First-principles data

DFT-HSE06 run on CsLaSTe (space group R3m, #160) finished: lattice parameter along the a axis = 4.516 Å, unit-cell edge length c = 25.58 Å, density = 4.757 g/cm³, mean nearest-neighbour distance = 3.193 Å, shortest La–neighbor distance in the first coordination shell = 2.945 Å, maximum distance from La to its first-shell neighbors = 3.226 Å
DFT-r2SCAN run on PbCdS2 (space group P3m1, #156), at a pressure of 0.5 GPa finished: lattice parameter along the a axis = 4.179 Å, unit-cell edge length c = 7.831 Å, density = 5.381 g/cm³, mean nearest-neighbour distance = 2.608 Å, shortest S–neighbor distance in the first coordination shell = 2.532 Å, maximum distance from S to its first-shell neighbors = 2.762 Å
DFT-PBEsol run on NaBeAs (space group P6_3/mmc, #194), +2% (10-10) biaxial strain finished: mean atomic volume = 19 Å³/atom; vs experimental value: unstrained NaBeAs (P63/mmc): volume 18.85 Å³/atom (diffraction)
DFT-PBEsol run on hexagonal ZnTe (space group P6_3mc, #186) finished: mean atomic volume = 28 Å³/atom; vs experimental value: volume 27.59 Å³/atom (diffraction)
DFT-r2SCAN run on TaAgCu4 (space group F-43m, #216), in the unit cell of TaRhCu4 finished: ν_VRH = 0.305, speed of sound (longitudinal, polycrystalline) = 5.493 km/s, v_t (polycrystal) = 2.909 km/s, θ_D^el = 416.3 K
DFT-r2SCAN run on Fe2Pd8Ir (space group C2/m, #12) finished: avg. NN distance at the Ir site (12 neighbors) = 2.765 Å
QSGW run on B4P3As (space group I-42m, #121), uniaxial [001] strain of -3% finished: calculated lowest direct band-gap energy E_dir = 1.648 eV
PET-MAD-S 1.6 (machine-learned potential) run on Li7Cu (space group Cmmm, #65), in the unit cell of Ag7Cu finished: K_0 = 21 GPa
HSE06+D3 run on C16H10HgN4S4 (space group C2, #5) finished: lattice parameter along the a axis = 23.27 Å, length of lattice vector b = 5.069 Å, unit-cell edge length c = 8.092 Å, density = 2.159 g/cm³, mean nearest-neighbour distance = 1.258 Å, lattice parameter β (conventional cell) = 108.9 degrees; vs experimental value: a = 23.066, b = 5.003, c = 8.022 Å (single crystal, 105 K, single-crystal diffraction, on the paper's own axes)
PBEsol+U run on NaHoO2 (space group C2/m), P2/m order with 50% unlike pairs (remark: doubtful: it includes the strain energy of another functional's geometry) finished: energy difference ΔE with respect to the R-3m ordered configuration = -6.832 meV per atom
PET-OMAD-S+D3(BJ) (machine-learned potential) run on MgV2O2F8 (space group C2/m) finished: lowest zone-centre optic mode frequency (negative when imaginary) = 41.20 cm-1
DD-r2SCANH run on C20H28Cl2O4 (space group P2_1/c, #14) finished: calculated lowest direct band-gap energy E_dir = 6.888 eV